Simulation summary

crystal; space group; case; functional; remark; total magnetic moment per atom [μ_B/atom]; expt.
V2Sn3S7Se3; P3m1; -; DFT-LDA; -; 0.1; -
ScSbFe2O6; R3; -; HSE06 hybrid DFT; not the ground state; 0.8; -
L12 CrNi3; Pm-3m; +2% uniaxial strain along [001], other dimensions held; DFT (PBEsol); -; 0.5; -
LuNiGa; P-6m2; on the lattice of LaNiGa; r2SCAN meta-GGA; -; 0.0; -
MnPtNi4; Cmmm; -; r2SCAN meta-GGA; -; 1.2; -
CoPt2Fe2; I4mm; -; r2SCAN meta-GGA; -; 1.8; -
CaMnF6; R-3; -1.5% uniaxial strain along [0001]; HSE06 hybrid DFT; -; 0.4; -
rhombohedral BiFeO3; R3c; -1.5% uniaxial strain along [0001]; r2SCAN meta-GGA; -; 0.0; BiFeO3 (perovskite): saturation moment per atom 0.01 μB (in a saturating field, 5 K, weak ferromagnetism of canted antiferromagnet, epitaxial film, SQUID magnetometry)
VRuCuAu; Pmmm; -; DFT-LDA; -; 0.2; -
Mg2Co3Ga; R-3m; -2% biaxial strain in the (0001) plane; DFT (PBEsol); -; 0.6; -
GdScO2; R-3m; on the lattice of LuScO2; MS-B86bl; -; 1.7; -
CoAuCu; P3m1; +3% biaxial strain in the (11-20) plane, other dimensions held; DFT-LDA; -; 0.6; -
L10 NiFe; -; +3.6% shear strain between [001] and [100]; DFT-LDA; -; 1.5; unstrained Fe0.5Ni0.5 (alloy, Fm-3m): saturation moment per atom 1.69 μB (experimental value quoted from Swartzendruber et al.)
MnNi3; R-3m; -; AM05; -; 1.2; MnNi3 (Cu3Au type, Pm-3m): saturation moment per atom 1.1 μB (0 K, ordered)
In2CrN3; C2/m; -; optPBE-vdW; -; 0.0; -
Fe9Ge; C2/m; at 20 GPa; DFT (PBEsol); -; 1.7; -
MnFeAgAl3; I4/mmm; -; PBEsol+SOC; -; 0.4; -
VGaF6; R-3; +1.5% biaxial strain in the (0001) plane; DFT (PBEsol); -; 0.2; -
B2 NiMn; -; +1.5% uniaxial strain along [001]; HSE06 hybrid DFT; -; 2.5; -
CsVTe2; C2/c; -; vdW-DF-cx; -; 0.5; -
SrRuO3; I4/mcm; -1% uniaxial strain along [001]; DFT (PBEsol); -; 0.3; unstrained SrRuO3 (orthorhombic distorted perovskite (GdFeO3 type), Pnma): saturation moment per atom 0.28 μB (high-field magnetization)
Mn3Co4Ge; I4/mmm; +0.8% biaxial strain in the (100) plane; DFT (PBEsol); -; 1.6; -
BaFeRuO6; P312; -; DFT (PBEsol); doubtful; 0.0; -
Ni5Pd; R32; -; AM05; -; 0.6; -